First-principles data

In the lab, PbZrO3 (Pbam) shows a volume of 14.27 Å³/atom (100 K, diffraction). DFT (PBEsol) predicts that PbZrO3 (Imma) has an average volume per atom of 14 Å³/atom.
PET-MAD-S 1.6 (machine-learned potential) gives cubic Li3Bi (Fm-3m) an average volume per atom of 19 Å³/atom.
DFT (PBEsol) gives L12 NbRu3 (-1% uniaxial deformation along [001]) an average volume per atom of 14 Å³/atom.
Experimentally, unstrained VS (Pnma) has a volume of 14.11 Å³/atom (diffraction). DFT (PBEsol) predicts that VS (Pnma) (-1% biaxial strain in the (001) plane) has an average volume per atom of 13 Å³/atom.
DFT (r2SCAN) gives In2Al2PBi3 (R3m) an average volume per atom of 32 Å³/atom.
PET-MAD-S 1.6 (machine-learned potential) gives Al3NP2 (P-4m2) (+1.5% uniaxial strain along [001]) an average volume per atom of 17 Å³/atom.
DFT (r2SCAN) gives Zn2SbBr (I-42d) an average volume per atom of 28 Å³/atom.
DFT (PBEsol) predicts that LuSc3S4F4 (I4mm) (ε_biax = +0.75% in the (110) plane) has an average volume per atom of 14 Å³/atom.